Computed values

[r2SCAN+U] CdCoTc2O6 [R-3]: maximum on-site magnetic moment = 2.50 μB, spontaneous magnetization = 0.00 T, energy change from FM to the most stable non-FM ordering = -104 meV per magnetic atom
[DFT (PBE)] PbWO4 [P3121]: calculated density = 5.62 g/cc, energy above the lowest-energy combination of other phases = 23 meV per atom, E_coh = 5.88 eV per atom [observed: PbWO4 (tetragonal, I41/a): density 8.28 g/cm³]
[r2SCAN+rVV10] Cu2IBr [P-4m2]: magnetization M = 0.0 μB per atom
[r2SCAN+rVV10] triclinic Na4Cu3Cr6S12 [P1]: calculated density = 3.87 g/cc, energy above the lowest-energy combination of other phases = 114 meV per atom, E_coh = 4.01 eV per atom
[DFT (r2SCAN)] orthorhombic Sc2NiIn2Sn4 [Cmmm]: heat of formation = -0.4 eV per atom
[DFT (r2SCAN)] trigonal KNaSO4 [P-3m1]: atomic volume = 14 Å³/atom [observed: KNaSO4 (P3m1): volume 13.96 Å³/atom (diffraction)]
[G0W0@r2SCAN] monoclinic Cs3ScCl6 [P21/c], start: r²SCAN: lowest direct r2SCAN+G0W0 bandgap = 7.82 eV, energy of the minimum direct gap above Eg in r²SCAN-based G₀W₀ = 0.10 eV
[DFT (r2SCAN)] LuRhGe [P-62m]: calculated density = 11.06 g/cc, energy above the lowest-energy combination of other phases = 9 meV per atom, E_coh = 5.58 eV per atom, Fermi-level density of states = 0.33 per eV per atom
[DFT (r2SCAN)] vacancy-ordered double perovskite Rb2PtI6: heat of formation = -0.9 eV per atom
[DFT (PBE)] Mg2Cu2ZnSi [Cmcm], compare: mixture: V_atom (PBE) = 15.00 Å³/atom, energy of formation calculated with the PBE functional = -0.186 eV per atom
[DFT (r2SCAN)] trigonal Cs2IrF6 [P-3m1]: calculated density = 5.65 g/cc, energy above the lowest-energy combination of other phases = -61 meV per atom, E_coh = 3.98 eV per atom
[r2SCAN+rVV10] trigonal YBiCl6 [P-3]: heat of formation = -2.0 eV per atom
[DFT (r2SCAN)] hexagonal MoMnP [P-62m]: heat of formation = -0.5 eV per atom
[r2SCAN+rVV10] orthorhombic AgSnSbTe3 [Imm2]: magnetization M = 0.0 μB per atom
[DFT (r2SCAN)] monoclinic Cs2SF6 [Pc]: heat of formation = -2.3 eV per atom
[r2SCAN+U] KNiRuO4 [Pm]: theoretical Eg^dir = 0.14 eV